{"formula": "C4 Nb1 Ta2 Ti1", "sg": "Cm", "case": "+3% biaxial strain parallel to (010)", "xc": "DFT (PBE)", "calculated band gap [eV]": 0.00}
{"formula": "ordered In0.6Al0.4P", "sg": "R3m", "xc": "DFT-LDA", "calculated band gap [eV]": 1.15, "observed": "In0.6Al0.4P (alloy, P63mc): band gap = 2.23 eV (nanostructure, 300 K, photoluminescence)"}
{"formula": "ordered HgS0.5Se0.5", "sg": "P3m1", "xc": "vdW-DF", "calculated band gap [eV]": 0.00}
{"formula": "B1 In1 N2", "sg": "P3m1", "xc": "GW (G0W0 from PBEsol)", "calculated band gap [eV]": 0.84}